Calculated properties

Task: estimate the PET-OMat-S (machine-learned potential) result for NiAs-type AlP (P6_3/mmc) (remark: without LO-TO splitting).
Answer: maximum zone-center phonon frequency (no LO-TO splitting) 396 cm^-1

Task: estimate the PBEsol result for Hg3NI3 (Pm) (remark: without LO-TO splitting).
Answer: maximum zone-center phonon frequency (no LO-TO splitting) 495 cm^-1

Task: estimate the r²SCAN result for ordered Sr0.5Ca0.5Sb2 (P-1) (-1% isotropic strain within the (001) plane) (remark: without LO-TO splitting).
Answer: maximum zone-center phonon frequency (no LO-TO splitting) 176 cm^-1

Task: estimate the SevenNet-0 (machine-learned potential) result for KMgN3O6 (R3) (remark: without LO-TO splitting).
Answer: maximum zone-center phonon frequency (no LO-TO splitting) 1381 cm^-1

Task: estimate the r²SCAN result for Ba2RuGaO6 (Fm-3m) (remark: not the ground state; without LO-TO splitting).
Answer: maximum zone-center phonon frequency (no LO-TO splitting) 730 cm^-1

As measured, WSe2 (P63/mmc) at ambient pressure has a highest zone-centre phonon of 310 cm⁻¹ (resonant Raman scattering).
Task: estimate the r²SCAN+D3(BJ) result for 2H-WSe2 (at a pressure of 1.5 GPa) (remark: without LO-TO splitting).
Answer: maximum zone-center phonon frequency (no LO-TO splitting) 314 cm^-1

Q: What does HSE06 give for delafossite ScCuO2 (R-3m) (remark: without LO-TO splitting)?
A: The maximum zone-center phonon frequency (no LO-TO splitting) is 701 cm^-1.

Task: estimate the r²SCAN result for ordered AlP0.5As0.5 (Pmc2_1) (uniaxially strained by +0.5% along [100]) (remark: without LO-TO splitting).
Answer: maximum zone-center phonon frequency (no LO-TO splitting) 426 cm^-1

Task: estimate the PBEsol result for ordered GeS0.2Se0.6Te0.2 (R3m) ((0001) biaxial strain, ε∥ = +1%, ε⊥ = 0) (remark: without LO-TO splitting).
Answer: maximum zone-center phonon frequency (no LO-TO splitting) 230 cm^-1

Q: What does HSE06 give for ordered Hg0.5Zn0.5Se (Pmc2_1) (remark: without LO-TO splitting)?
A: The maximum zone-center phonon frequency (no LO-TO splitting) is 211 cm^-1.

Task: estimate the PBEsol result for MgCd2Se3 (Cmc2_1) (-1% isotropic strain within the (001) plane) (remark: without LO-TO splitting).
Answer: maximum zone-center phonon frequency (no LO-TO splitting) 281 cm^-1

Task: estimate the r²SCAN result for C49-TiSi2 (-1% isotropic strain within the (100) plane) (remark: without LO-TO splitting).
Answer: maximum zone-center phonon frequency (no LO-TO splitting) 482 cm^-1

Q: What does r²SCAN give for K2SbBr5 (C2) (remark: without LO-TO splitting)?
A: The maximum zone-center phonon frequency (no LO-TO splitting) is 190 cm^-1.

Q: What does EAM (force field) give for TaPt (R-3m) (remark: without LO-TO splitting)?
A: The maximum zone-center phonon frequency (no LO-TO splitting) is 144 cm^-1.

Q: What does PBEsol give for Sr2CaSnTe2Se2 (P2/m) (shear strain of +1.2% between the [001] and [010] directions) (remark: without LO-TO splitting)?
A: The maximum zone-center phonon frequency (no LO-TO splitting) is 213 cm^-1.

Task: estimate the HSE06 result for Sc3NiAl5 (P-62m) (remark: without LO-TO splitting).
Answer: maximum zone-center phonon frequency (no LO-TO splitting) 374 cm^-1